Computed values

According to rVV10, a sheet of GeSSe (Pmm2) (2 layers) has a density of states within about 0.2 eV of the Fermi level of 0.108 states/eV per atom. At the DFT-LDA level, YCu4Ga6 (P-6m2) shows a density of states within about 0.4 eV of the Fermi level of 0.303 states/eV per atom. According to GGA-PBEsol, the Zn_Al defect in BaAl2O4 (P6322) (1 of 12 replaced) has a net spin moment of the cell of 1 μB and a largest spin moment on one atom of 0.138 μB. According to PBE0, the neutral F_i defect in Bi2InSb3Te9 (P3m1) (45-atom host supercell) (remark: doubtful: the k-mesh, or the interpolation on it, may be too coarse) has a calculated widest gap near the Fermi level of 0.351 eV and a calculated gap between filled and empty levels of 0.351 eV. At the rev-vdW-DF2 level, the (101) surface of RbAuS2 (P4/mbm) (14.5 Å film) shows an ionization energy of 4.57 eV. At the GGA-PBEsol level, Ba2MgZn3Si4 (P-4m2) shows a density of states within about 0.4 eV of the Fermi level of 0.243 states/eV per atom. According to vdW-DF-cx, the P_O defect in MoOCl3 (C2) (1 of 6 replaced) has a net spin moment of the cell of 5 μB and a largest spin moment on one atom of 0.753 μB. According to r²SCAN, Ca4PrB3O10 (Cm) has a largest spin moment on one atom of 1.898 μB. At the OFR2 level, Au (Im-3m) shows a volume of 17.2 Å³ per atom. Experimentally, Au (Fm-3m) has a volume of 16.88 Å³/atom (293 K, diffraction). According to GGA-PBEsol, the (110) face of ZrIrCuAl (F-43m) (4.4 Å thin film) has a surface energy of 1.75 J/m². At the HSE12s level, a (010) thin film of RhCu5 (thickness: approx. 7 Å) shows a work function of 4.50 eV. At the vdW-DF2 level, the (010) surface of Rb2CdSbH (P21/m) (9.4 Å film) shows an ionization energy of 3.26 eV. According to GGA-PBEsol, a neutral Si vacancy (site 1 of 3) in Ca2Cu4Si3P (P4mm) (30-atom cell) has a density of states within about 0.4 eV of the Fermi level of 0.289 states/eV per atom. According to HSE, Cs2RhF4Cl2 (I4/mmm) has a calculated band gap of 2.18 eV. According to HISS, the (10-10) surface of Sc3Ir2Co (P-3m1) (3.9 Å film) has a magnetic moment of 0.27 μB per atom. At the PET-OMAD-S (machine-learned potential) level, PtCuAg4 (C2/m) shows a volume of 15.5 Å³ per atom.